Experiment gives LuVO4 (I41/amd) a band gap of 3.79 eV (normal-incidence reflectance maximum). We ran HSE on scheelite-type lutetium orthovanadate in I41/a and found that its theoretical band gap is 4.2 eV. As measured, unstrained GaTe (C2/m) has a band gap of 1.66 eV (298 K). We ran HSE on rocksalt gallium(II) telluride in Fm-3m (-3% uniaxial strain along [111]) and found that its theoretical band gap is 0.0 eV. When VInF3 in Pm-3m is calculated with LDA (VWN) (remark: doubtful: the gap is so narrow that the bands may be crossed or inverted), the theoretical band gap is 0.0 eV. We ran HSE on Al2As5B2In in R3m and found that its theoretical band gap is 0.2 eV. When Ge2IrMg4Rh in P-6m2 is calculated with r²SCAN-L, the theoretical band gap is 0.0 eV. We ran r²SCANh on CdHgS4Zn2 in P-42m and found that its theoretical band gap is 2.0 eV. When Al5N4Sb in R3m is calculated with HSE, the theoretical band gap is 0.0 eV. As measured, PPt3Sr (P4/nmm) has a band gap of 0 eV (a metal, no gap). When PPt3Sr in I4mm is calculated with HSE, the theoretical band gap is 0.0 eV. When Al5PAs3Sb in Imm2 is calculated with HSE, the theoretical band gap is 1.7 eV. When Sn5S4Te in R-3m (on the lattice of Pb5S4Te) is calculated with HISS, the theoretical band gap is 0.2 eV. When Ti2VAl2 in Amm2 is calculated with HSE, the theoretical band gap is 0.0 eV. When Br3In2K in Immm is calculated with GGA-PBEsol, the theoretical band gap is 1.8 eV. We ran LDA on AsIn6NP4 in R3 (-2% biaxial strain in the (0001) plane) and found that its theoretical band gap is 0.0 eV. We ran HSE on Na2Pd3 in C2/m and found that its theoretical band gap is 0.0 eV. We ran HSE on CuMgSc in Cmcm and found that its theoretical band gap is 0.0 eV. When Ga5In3N8 in P3m1 is calculated with HSE, the theoretical band gap is 1.4 eV.